WC gives MoRb4S4 [P-43m] (+3.6% shear strain between [110] and [001]) a theoretical band gap of 0.3 eV. optPBE-vdW predicts that MnB [I41/amd] has a DOS near EF (about ±0.2 eV) of 0.690 states/eV per atom, a spin polarisation near the Fermi level of 21.17 % and a highest spin moment of any atom of 1.758 μB. As measured, CuCNS (Pbca) has a volume of 16.53 Å³/atom (diffraction). HSE gives CuCNS [P63mc] a volume per atom of 18 A^3/atom. r²SCAN predicts that Zn3Au5PdMg3 [Imm2] (+1% uniaxial strain along [100]) has a DOS near EF (about ±0.4 eV) of 0.249 states/eV per atom, a strain-induced change in total energy of 0.496 meV per atom and a tension-positive uniaxial stress of 0.600 GPa. r²SCAN gives In2AgCl7 [R-3m] a ΔEf of -0.9 eV/atom. GGA-PBEsol predicts that Ti2BiNaO6 [R3] (+2.4% biaxial strain in the (0001) plane) (remark: doubtful) has a hole eff. mass (directional harmonic avg.) of 7.355 m_e. In the lab, TaNa3F8 (C2/c) shows a = 11.52, b = 5.38, c = 11.21 Å (X-ray diffraction, on the paper's own axes). r²SCAN predicts that TaNa3F8 [C2/c] (at 6 GPa) has a cell length a of 11.09 Å, a unit-cell edge length b of 5.148 Å, a lattice constant c of 10.62 Å, a mass per unit volume of 5.042 g/cm³, an average nearest-neighbor distance of 2.041 Å and a shortest Ta nearest-neighbour distance of 1.974 Å. LDA predicts that C10F22 [P-1] has an electron effective mass m* of 2.66 m_e. GGA-PBEsol predicts that gamma-Mg2GeO4 (at 7.5 GPa) has an electron effective mass m* of 0.34 m_e. HSEsol gives TiSn3S6Se2 [R-3m] a strong-absorption onset (α = 10 μm⁻¹) of 1.657 eV, an optical reflectance for 589 nm light of 30.34 %, a refractive index at a wavelength of 589 nm of 3.231, an Im(ñ) at 589 nm of 0.808, a refractive index at a wavelength of 193 nm of 2.243 and an Im(ñ) at 193 nm of 2.125. PBEsol0 gives MgBeGe2P4 [I-4] (on the lattice of MgBeSi2P4) a theoretical direct gap Eg,dir of 2.364 eV. GAM gives chloranil (C6Cl4O2) (+1.5% biaxial strain in the (001) plane) a hole eff. mass (directional harmonic avg.) of 3.035 m_e. TM gives NbW2AlC2 [P63/mmc] (remark: doubtful: the average over energy may be far from the value at the Fermi level itself, and can even change the other way) a DOS near EF (about ±0.4 eV) of 0.516 states/eV per atom. r²SCAN+D3(BJ) predicts that PbZnTe2 [R3m] (+2% biaxial strain in the (0001) plane) has a volume per atom of 35 A^3/atom. LAK predicts that ZnCa [Pm-3m] has a DOS near EF (about ±0.2 eV) of 0.619 states/eV per atom and a Fermi-surface average of vF of 7.197 10⁵ m/s. GGA-PBEsol gives Ru2Ge [P63/mmc] a mass per unit volume of 11.10 g/cm³, an average nearest-neighbor distance of 2.511 Å, a cell length a of 4.267 Å, a lattice constant c of 5.215 Å and an average first-shell bond length around the Ru site of 2.720 Å.